Simulation summary

## CoNi3Ge2Si2 in Pm
DFT (PBEsol) results
ΔEf: -0.48 eV/atom

## TaNb5Mo6Al4 in #5
DFT (PBE) results
ΔEf: -0.23 eV/atom

## PbHgSTe in #123
SCAN results
remark: doubtful: it includes the strain energy of another functional's geometry
ΔEf: -0.24 eV/atom

## CaCo2P2 in #139
PBE+D2 results
remark: doubtful: it includes the strain energy of another functional's geometry
ΔEf: -0.91 eV/atom

## AlBNAs in #187
PET-MAD-S 1.6+D3(BJ) (machine-learned potential) results
ΔEf: -0.34 eV/atom

## InBSbAs in #156
PET-OMat-S (machine-learned potential) results
ΔEf: 0.16 eV/atom

## BaCaCd2O4 in #123
DFT (PBEsol) results
ΔEf: -1.75 eV/atom

## LuAgOSe in #109
MACE-MPA-0+D3(BJ) (machine-learned potential) results
ΔEf: -1.58 eV/atom

## Zn2CdSe3 in #36
MACE-MPA-0 (machine-learned potential) results
ΔEf: -0.69 eV/atom

## C15 ThIr2
MACE-MPA-0 (machine-learned potential) results
ΔEf: -0.82 eV/atom
experimental value: formation enthalpy -234 kJ/mol, or -0.8084 eV/atom (high-temperature direct synthesis calorimetry)

## InGa7Te8 in #156
DFT-LDA results
remark: doubtful: it includes the strain energy of another functional's geometry
ΔEf: -0.29 eV/atom

## Ni4AuCuSn2 in #38
PET-OMat-S (machine-learned potential) results
ΔEf: -0.10 eV/atom

## TaNbP2 in #156
DFT (PBE) results
ΔEf: -0.19 eV/atom

## WMoS2Te2 in #187
DFT-LDA results
remark: doubtful: it includes the strain energy of another functional's geometry
ΔEf: -0.48 eV/atom

## CuInAsCl in #160
DFT (PBEsol) results
ΔEf: -0.21 eV/atom

## BiSbPI in #156
PBE+D3(BJ) results
ΔEf: -0.09 eV/atom